Computed values

Calculations on Nb2Ag (space group P4/nmm) with r²SCAN+rVV10 yield a volume of 17.6 Å³/atom.

Calculations on Sr$_{2}$MgTe$_{3}$ (space group P-3m1) (P-3m1 order with 33% unlike pairs) with PBEsol yield a volume of 32.5 Å³/atom.

With r2SCAN, we obtain for UIrGa$_{5}$ (space group P4/mmm) a volume of 17.7 Å³/atom. In the lab, it shows a volume of 17.96 Å³/atom (diffraction).

Calculations on niobium(V) iodide (NbI$_{5}$) (space group P-1) (at 4 GPa) with r²SCAN+D3(BJ) yield a volume of 32.8 Å³/atom. Measurements on NbI5 (P-1) at ambient pressure find a volume of 37.95 Å³/atom (diffraction).

Calculations on SrMnSO$_{6}$ (space group P312) with r2SCAN yield a volume of 11.7 Å³/atom.

With PBEsol, we obtain for Cd$_{2}$FeHgTe$_{4}$ (space group Pmm2) a volume of 31.9 Å³/atom.

Calculations on RbGaBiH (space group P3m1) with LDA yield a volume of 25.7 Å³/atom.

Calculations on C$_{4}$H$_{5}$N$_{3}$Se$_{5}$ (space group P-1) with rVV10 (remark: doubtful: the cell isn't fully relaxed) yield a volume of 15.7 Å³/atom.